Computed values

gamma-TeO$_2$
functional: DFT-PBE
cell length a: 4.476 Å
cell parameter along the b axis: 5.111 Å
c-axis lattice parameter: 8.820 Å
density ρ: 5.253 g/cm^3
average nearest-neighbour interatomic distance: 1.899 Å
d$_{min}$(O–first shell): 1.881 Å
experimental value: a = 4.351, b = 4.898, c = 8.576 Å (diffraction, on the paper's own axes); TeO2 (paratellurite, P41212): density = 6 g/cm³ (293 K)

InGaPAs (space group P3m1)
functional: DFT-PBEsol
cell length a: 4.068 Å
c-axis lattice parameter: 6.705 Å
density ρ: 5.019 g/cm^3
average nearest-neighbour interatomic distance: 2.431 Å
d$_{min}$(P–first shell): 2.362 Å
distance from phosphorus to the furthest atom in its first coordination sphere: 2.517 Å

NdNi3Sn9 (space group R32)
functional: DFT-PBE
cell length a: 7.860 Å
c-axis lattice parameter: 34.40 Å

In6SbAs2P3 (space group P31m)
functional: DFT-PBE
cell length a: 7.507 Å
c-axis lattice parameter: 7.141 Å
density ρ: 5.020 g/cm^3
average nearest-neighbour interatomic distance: 2.628 Å
d$_{min}$(As–first shell): 2.641 Å
distance from arsenic to the furthest atom in its first coordination sphere: 2.695 Å

Bi3As5 (space group R3m), at 1 GPa
functional: DFT-PBEsol
cell length a: 8.190 Å
c-axis lattice parameter: 10.59 Å
density ρ: 8.114 g/cm^3
average nearest-neighbour interatomic distance: 2.663 Å
d$_{min}$(Bi–first shell): 2.797 Å
distance from bismuth to the furthest atom in its first coordination sphere: 3.118 Å

VAsCl (space group Amm2), biaxially strained by -1.5% in the (100) plane
functional: PBE+D3(BJ)
cell length a: 13.35 Å
cell parameter along the b axis: 3.072 Å
c-axis lattice parameter: 5.058 Å
density ρ: 5.168 g/cm^3
average nearest-neighbour interatomic distance: 2.462 Å
d$_{min}$(As–first shell): 2.566 Å

GeSiO$_4$ (space group Cmmm), uniaxial strain ε = +0.5% along [100]
functional: DFT-PBE
cell length a: 6.157 Å
cell parameter along the b axis: 6.206 Å
c-axis lattice parameter: 2.796 Å
density ρ: 5.121 g/cm^3
average nearest-neighbour interatomic distance: 1.826 Å
d$_{min}$(O–first shell): 1.807 Å

Mg$_2$Co$_3$Cu$_3$C$_2$ (space group P$\bar{4}$m2)
functional: DFT-r2SCAN
cell length a: 3.830 Å
c-axis lattice parameter: 7.604 Å
density ρ: 6.553 g/cm^3
average nearest-neighbour interatomic distance: 2.053 Å
d$_{min}$(Mg–first shell): 2.621 Å
distance from magnesium to the furthest atom in its first coordination sphere: 2.777 Å

NbWSe2Te2 (space group P3m1)
functional: rev-vdW-DF2
cell length a: 3.484 Å
c-axis lattice parameter: 13.53 Å
density ρ: 8.056 g/cm^3
average nearest-neighbour interatomic distance: 2.644 Å
d$_{min}$(W–first shell): 2.572 Å
distance from tungsten to the furthest atom in its first coordination sphere: 2.739 Å

GaAlSe$_3$ (space group C2/m)
functional: DFT-PBE
cell length a: 16.45 Å
cell parameter along the b axis: 3.858 Å
c-axis lattice parameter: 7.466 Å
density ρ: 4.795 g/cm^3
average nearest-neighbour interatomic distance: 2.471 Å
angle β between the conventional lattice vectors a and c: 102.8 deg

CsBaSb4 (space group Pm), -1% biaxial strain in the (100) plane
functional: DFT-PBE
cell length a: 5.530 Å
cell parameter along the b axis: 4.273 Å
c-axis lattice parameter: 10.49 Å
density ρ: 5.157 g/cm^3
average nearest-neighbour interatomic distance: 3.161 Å
d$_{min}$(Ba–first shell): 3.502 Å

Ag$_3$In$_3$Bi$_2$ (space group Pm), at a pressure of 1.5 GPa
functional: DFT-r2SCAN
cell length a: 5.727 Å
cell parameter along the b axis: 4.585 Å
c-axis lattice parameter: 7.380 Å
density ρ: 9.403 g/cm^3
average nearest-neighbour interatomic distance: 2.888 Å
d$_{min}$(Ag–first shell): 2.816 Å

FeS (space group P4/nmm), at a pressure of 2 GPa
functional: DFT-PBEsol
remark: doubtful
cell length a: 3.544 Å
c-axis lattice parameter: 4.808 Å
density ρ: 4.833 g/cm^3
average nearest-neighbour interatomic distance: 2.150 Å
average nearest-neighbor distance at the 8-coordinate Fe site: 2.328 Å
experimental value: FeS (P4/nmm) at ambient pressure: a = 3.682, c = 5.03 Å (powder X-ray diffraction); FeS (mackinawite, P4/nmm) at ambient pressure: density = 4.3 g/cm³ (natural mineral, minor Ni, calculated from X-ray cell)

Al$_3$As$_2$Sb (space group P3m1), biaxially strained by +1% in the (0001) plane
functional: DFT-r2SCAN
cell length a: 4.162 Å
c-axis lattice parameter: 20.32 Å
density ρ: 3.841 g/cm^3
average nearest-neighbour interatomic distance: 2.511 Å
d$_{min}$(Sb–first shell): 2.606 Å
distance from antimony to the furthest atom in its first coordination sphere: 2.674 Å

LaCu2AlO4 (space group C2/m), at 10 GPa
functional: DFT-PBEsol
cell length a: 11.21 Å
cell parameter along the b axis: 3.123 Å
c-axis lattice parameter: 5.832 Å
density ρ: 5.851 g/cm^3
average nearest-neighbour interatomic distance: 1.863 Å

TiW$_6$ (space group Fmmm), biaxially strained by -1.2% in the (001) plane
functional: DFT-PBEsol
cell length a: 3.111 Å
cell parameter along the b axis: 4.420 Å
c-axis lattice parameter: 31.52 Å
density ρ: 17.64 g/cm^3
average nearest-neighbour interatomic distance: 2.703 Å
d$_{min}$(W–first shell): 2.703 Å

NbWS$_3$Se (space group P3m1)
functional: PBE+D3(BJ)
cell length a: 3.257 Å
c-axis lattice parameter: 12.11 Å
density ρ: 6.744 g/cm^3
average nearest-neighbour interatomic distance: 2.456 Å
d$_{min}$(Se–first shell): 2.539 Å
distance from selenium to the furthest atom in its first coordination sphere: 2.539 Å

C3Si (space group P-4m2), +1% biaxial strain in the (001) plane
functional: DFT-PBEsol
cell length a: 2.810 Å
c-axis lattice parameter: 4.079 Å
density ρ: 3.305 g/cm^3
average nearest-neighbour interatomic distance: 1.695 Å
d$_{min}$(Si–first shell): 1.833 Å
distance from silicon to the furthest atom in its first coordination sphere: 1.833 Å

Sn2GeSiO8 (space group Pmmm), +1.6% uniaxial strain along [100]
functional: DFT-PBE
cell length a: 3.081 Å
cell parameter along the b axis: 6.506 Å
c-axis lattice parameter: 6.515 Å
density ρ: 5.928 g/cm^3
average nearest-neighbour interatomic distance: 1.936 Å
d$_{min}$(Si–first shell): 1.913 Å

beta-Ag2Te (space group P21/c), -1.5% biaxial strain in the (001) plane
functional: DFT-r2SCAN
cell length a: 7.882 Å
cell parameter along the b axis: 4.430 Å
c-axis lattice parameter: 9.141 Å
density ρ: 8.361 g/cm^3
average nearest-neighbour interatomic distance: 2.861 Å
d$_{min}$(Te–first shell): 2.860 Å
experimental value: Ag2Te (monoclinic beta phase, P21/c): a = 8.162, b = 4.467, c = 8.973 Å (P21/c setting, on the paper's own axes); unstrained Ag2Te (hessite, P21/c): density = 8.5 g/cm³

Sc$_3$AlN$_4$ (space group I4/mmm), biaxially strained by +1% in the (001) plane
functional: DFT-PBEsol
cell length a: 4.454 Å
c-axis lattice parameter: 8.655 Å
density ρ: 4.213 g/cm^3
average nearest-neighbour interatomic distance: 2.138 Å
d$_{min}$(N–first shell): 2.074 Å
distance from nitrogen to the furthest atom in its first coordination sphere: 2.254 Å

HfTiV$_2$O$_8$ (space group P2), biaxially strained by +0.8% in the (001) plane
functional: DFT-PBE
cell length a: 5.474 Å
cell parameter along the b axis: 5.486 Å
c-axis lattice parameter: 5.538 Å
density ρ: 5.241 g/cm^3
average nearest-neighbour interatomic distance: 1.939 Å
d$_{min}$(V–first shell): 1.921 Å

CdSnO$_3$ (space group C2/m)
functional: DFT-PBE
cell length a: 12.58 Å
cell parameter along the b axis: 3.315 Å
c-axis lattice parameter: 6.879 Å
density ρ: 6.580 g/cm^3
average nearest-neighbour interatomic distance: 2.097 Å
angle β between the conventional lattice vectors a and c: 100.9 deg
experimental value: CdSnO3 (perovskite type, Pnma): density = 7.615 g/cm³ (X-ray cell volume)

ScPb2TaO6 (space group Pmm2), -2% uniaxial strain along [001]
functional: DFT-PBE
cell length a: 4.065 Å
cell parameter along the b axis: 8.238 Å
c-axis lattice parameter: 4.195 Å
density ρ: 8.704 g/cm^3
average nearest-neighbour interatomic distance: 2.066 Å
d$_{min}$(Sc–first shell): 2.002 Å

Ga$_2$TeSe (space group P3m1), at a pressure of 2 GPa
functional: PBE+D3(BJ)
cell length a: 3.885 Å
c-axis lattice parameter: 31.42 Å
density ρ: 5.597 g/cm^3
average nearest-neighbour interatomic distance: 2.493 Å
d$_{min}$(Ga–first shell): 2.414 Å
distance from gallium to the furthest atom in its first coordination sphere: 2.621 Å

cubic SrTiO3 (space group Pm-3m)
functional: DFT-PBEsol
cell length a: 3.896 Å
density ρ: 5.153 g/cm^3
average nearest-neighbour interatomic distance: 2.109 Å
d$_{min}$(Ti–first shell): 1.948 Å
distance from titanium to the furthest atom in its first coordination sphere: 1.948 Å
experimental value: a = 3.905 Å (perovskite, 298 K, cubic or pseudocubic cell), density = 5.11 g/cm³ (cubic)

zinc-blende AlAs
functional: DFT-PBE
cell length a: 5.732 Å
density ρ: 3.593 g/cm^3
average nearest-neighbour interatomic distance: 2.482 Å
d$_{min}$(As–first shell): 2.482 Å
distance from arsenic to the furthest atom in its first coordination sphere: 2.482 Å
experimental value: a = 5.66 Å (cubic, single crystal, 300 K), density = 3.731 g/cm³ (cubic, single crystal)

Bi2Sb2S3Se3 (space group R3m)
functional: PBE+D3(BJ)
cell length a: 4.015 Å
c-axis lattice parameter: 55.60 Å
density ρ: 6.383 g/cm^3
average nearest-neighbour interatomic distance: 2.786 Å
d$_{min}$(Sb–first shell): 2.686 Å
distance from antimony to the furthest atom in its first coordination sphere: 2.975 Å

C14 Laves phase TiFe2 (space group P63/mmc), -1% biaxial strain in the (11-20) plane
functional: DFT-PBEsol
cell length a: 4.611 Å
c-axis lattice parameter: 7.551 Å
density ρ: 7.548 g/cm^3
average nearest-neighbour interatomic distance: 2.407 Å
d$_{min}$(Ti–first shell): 2.690 Å
distance from titanium to the furthest atom in its first coordination sphere: 2.858 Å
experimental value: unstrained TiFe2 (hP12, P63/mmc): a = 4.76 Å

TaAsBr, isolated sheet
functional: DFT-PBE
cell length a: 3.494 Å
average nearest-neighbour interatomic distance: 2.623 Å
thickness d from the bottommost to the topmost atom: 3.447 Å

Mg$_3$Zn$_2$CdS$_3$Se$_3$ (space group P31m), uniaxial strain ε = -1.2% along [0001]
functional: DFT-PBEsol
cell length a: 7.055 Å
c-axis lattice parameter: 6.477 Å
density ρ: 3.861 g/cm^3
average nearest-neighbour interatomic distance: 2.407 Å
d$_{min}$(Se–first shell): 2.437 Å
distance from selenium to the furthest atom in its first coordination sphere: 2.621 Å

AlB2-type TiB$_2$
functional: DFT-PBE
cell length a: 3.032 Å
c-axis lattice parameter: 3.226 Å
density ρ: 4.492 g/cm^3
average nearest-neighbour interatomic distance: 1.961 Å
experimental value: a = 3, c = 3.2 Å (hexagonal), density = 4.5 g/cm³ (pore-free)